We ran DFT (PBEsol) on c-zirconium(IV) nitride (No. 220) and found that its cell parameter a is 6.704 Å. Measurements on it find a = 6.74 Å (powder).
We ran evGW0 on perovskite lanthanum rhodate (at the r²SCAN equilibrium geometry) and found that its calculated bandgap energy is 1.80 eV. As measured, it has a band gap of 1.6 eV.
When rock-salt PbTe (Fm-3m) is calculated with r2SCAN+D3, the atomic volume is 34.2 Å3/atom. As measured, it has a volume of 33.36 Å³/atom (120 K, diffraction).
We ran HSEsol on layered LiCoO2 (R-3m) and found that its cell parameter a is 2.774 Å and its cell length c is 13.866 Å. Experiment gives it a = 2.82, c = 14.06 Å (layered).
When galaxite (manganese aluminate) is calculated with vdW-DF-cx, the stiffness matrix element C33 is 263 GPa, the stiffness matrix element C44 is 91.1 GPa and the stiffness matrix element C66 is 91.1 GPa. When it is measured, the C44 is 124.9 GPa (single crystal, Brillouin scattering).
When monoclinic cerium phosphate is calculated with RPBE, the ΔH$_{f}$ is -2.76 eV atom⁻¹. When CePO4 (P21/c) is measured, the formation enthalpy is -464.6 kcal/mol (monazite).
We ran DFT (PBEsol) on Ga$_{2}$Sn$_{2}$S$_{5}$ (No. 33) and found that its ΔH$_{f}$ is -0.60 eV atom⁻¹.
We ran LAK on NaCl-type yttrium antimonide and found that its stiffness matrix element C33 is 138 GPa, its stiffness matrix element C44 is 26.5 GPa and its stiffness matrix element C66 is 26.5 GPa.
When α-copper(I) azide (at the r²SCAN equilibrium geometry) is calculated with DD-r2SCANH with spin-orbit coupling, the calculated bandgap energy is 2.68 eV. Experimentally, it has a band gap of 4.17 eV.
We ran BEEF-vdW on beta-iron monoboride and found that its stiffness matrix element C33 is 446 GPa, its stiffness matrix element C44 is 199 GPa and its stiffness matrix element C66 is 184 GPa.
We ran DFT (PBEsol) on CsInTe$_{2}$ (No. 15) and found that its cell parameter a is 12.346 Å, its unit-cell parameter b is 12.347 Å, its cell length c is 18.066 Å and its unit-cell angle β is 101.09 °.
When zincblende copper(I) chloride (No. 216) (geometry optimized at the r²SCAN-D4 level) is calculated with DFT (r2SCAN), the high-frequency dielectric constant is 4.52. Experiment gives it an electronic permittivity of 3.57 (zincblende).